Task: estimate the HSEsol result for cubic perovskite BaO₃Zr (remark: the highest polar mode's).
Answer: TO phonon at Γ 519 cm⁻¹

Task: estimate the vdW-DF3-opt2 result for NiSc [Pm3̄m].
Answer: energy of formation -0.55 eV per atom
Experimentally, it has a formation enthalpy of -89.3 kJ/mol (give or take 0.024, by direct synthesis calorimetry).

Q: What does r²SCAN give for LiMgVO4 [Cmcm]?
A: The static permittivity is 8.9.
Experimentally, it has a static permittivity of 9.1 (microwave dielectric measurement).

Q: What does r²SCAN give for heazlewoodite (Ni₃S₂)?
A: The energy of formation is -0.43 eV per atom.
In the lab, it shows a formation enthalpy of -200 kJ/mol (298 K, thermochemical tables).

Task: estimate the r²SCAN result for AgPd(IO3)3 [P-1].
Answer: energy of formation -0.30 eV per atom

Task: estimate the LDA result for cubic BAs [F-43m].
Answer: energy of formation -0.04 eV per atom

Task: estimate the HSEsol result for BaCoF4 [Cmc21].
Answer: energy of formation -3.28 eV per atom

Task: estimate the rVV10 result for FeCr2O4 [Fd-3m].
Answer: volume 10.6 Å³ per atom
Experimentally, it has a volume of 10.50 Å³/atom (diffraction).

Task: estimate the vdW-DF3-opt2 result for kesterite-type Cu₂GeS₄Zn.
Answer: energy of formation -0.50 eV per atom

Q: What does HSE06 give for AsS₄Tl₃ fangite?
A: The calculated band gap is 2.71 eV.
As measured, AsS4Tl3 (Pnma) has a band gap of 1.8 eV.

Task: estimate the LDA result for m-GaTe.
Answer: longitudinal speed of sound 2.98 km/s, transverse speed of sound 1.73 km/s and Debye temperature 179 K
Measurements on it find a Debye temperature of 158 K (monoclinic).

Task: estimate the RPA result for 1T-S₂Zr (lattice parameters and atomic positions from r2SCAN+rVV10) (remark: from hcp Zr).
Answer: energy of formation -1.72 eV per atom
In experiments on S2Zr (P-3m1), the formation enthalpy is -576.9 kJ/mol (at 298 K).

Q: What does OFR2 give for linnaeite (Co₃S₄)?
A: The lattice constant a is 9.323 Å.
In the lab, Co3S4 (Fd-3m) shows a = 9.401 Å (linnaeite, spinel type, 298 K, X-ray diffraction).

Task: estimate the rev-vdW-DF2 result for BFeO₄Pb [Pnma].
Answer: calculated least direct gap 0.32 eV

Task: estimate the HSEsol result for rock-salt HfC [Fm-3m].
Answer: lattice constant a 4.612 Å
Experiment gives HfC (Fm-3m) a = 4.648 Å (B1).

Task: estimate the PBE0 result for Br₉Rb₃Sb₂ [P3̄m1].
Answer: volume 38.5 Å³ per atom
When it is measured, the volume is 37.89 Å³/atom (diffraction).

Q: What does HSE06 give for EuO [Fm3̄m]?
A: The Debye temperature is 351 K.
As measured, it has a Debye temperature of 353 K.

Q: What does optB88-vdW give for LaCuOSe [P4/nmm]?
A: The calculated band gap is 1.58 eV.
Experimentally, LaCuOSe (P4/nmm) has a band gap of 2.8 eV (direct).

Task: estimate the PBE+D3 result for AlB2-type B₂Ho.
Answer: lattice constant a 3.252 Å and lattice constant c 3.804 Å
In the lab, it shows a = 3.279, c = 3.811 Å (AlB2 type, X-ray powder diffraction).

Q: What does BLYP give for Al₂₀LaTi₂ [Fd3̄m]?
A: The volume is 18.3 Å³ per atom.
Experimentally, Al20LaTi2 (Fd-3m) has a volume of 17.52 Å³/atom (298 K, diffraction).

Task: estimate the revPBE result for MoNa₂O₄ [Fd3̄m].
Answer: calculated band gap 4.33 eV
Measurements on it find an optical gap of 4.57 eV (absorption edge from [F(R)hv]^2 plot, UV-Vis diffuse reflectance).

Q: What does HSEsol give for Ti2AlC MAX phase [P63/mmc]?
A: The bulk modulus is 158 GPa.
In experiments on it, the bulk modulus is 139.6 GPa (polycrystal, 298 K, resonant ultrasound spectroscopy).

Task: estimate the r²SCAN result for BaEr₂O₅Zn [Pnma].
Answer: volume 13.4 Å³ per atom
In the lab, it shows a volume of 13.70 Å³/atom (diffraction).

Task: estimate the RPBE result for NaBrO3 [P213].
Answer: bulk modulus 17 GPa
Measurements on it find a bulk modulus of 29.96 GPa (cubic, single crystal, 298 K, Hill average of single-crystal constants, adiabatic, ultrasonic pulse).